crystal	space group	theory	result	measured
Sr2PtZn3Al4	P-4m2	DFT-r2SCAN	V/N 20 Å³ per atom	-
AgPaV2O8	P-3m1	DFT-r2SCAN	shortest V–O bond length 1.60 Å; shortest Pa–O bond length 2.16 Å; shortest Ag–O bond length 2.57 Å	-
BaS3	P-42_1m	GW (G0W0 from r²SCAN)	theoretical direct band gap 3.03 eV; VBM quasiparticle weight Z 0.77; quasiparticle renormalization factor Z at the CBM 0.79; theoretical Eg (with SOC) 3.01 eV; theoretical spin-orbit-corrected direct band-gap energy 3.01 eV	BaS3 (P-421m): optical gap 2.6 eV (give or take 0.1, at room temperature, from a Tauc plot of transmittance, on a polycrystalline film), band gap 2.51 eV (nanostructure, diffuse reflectance)
YScAl2	Fm-3m	DFT-r2SCAN	Y 4d PDOS at EF (states/eV/Y atom) 0.36; Sc 3d PDOS at EF (states/eV/Sc atom) 0.49; Al 3p PDOS at EF (states/eV/Al atom) 0.12	-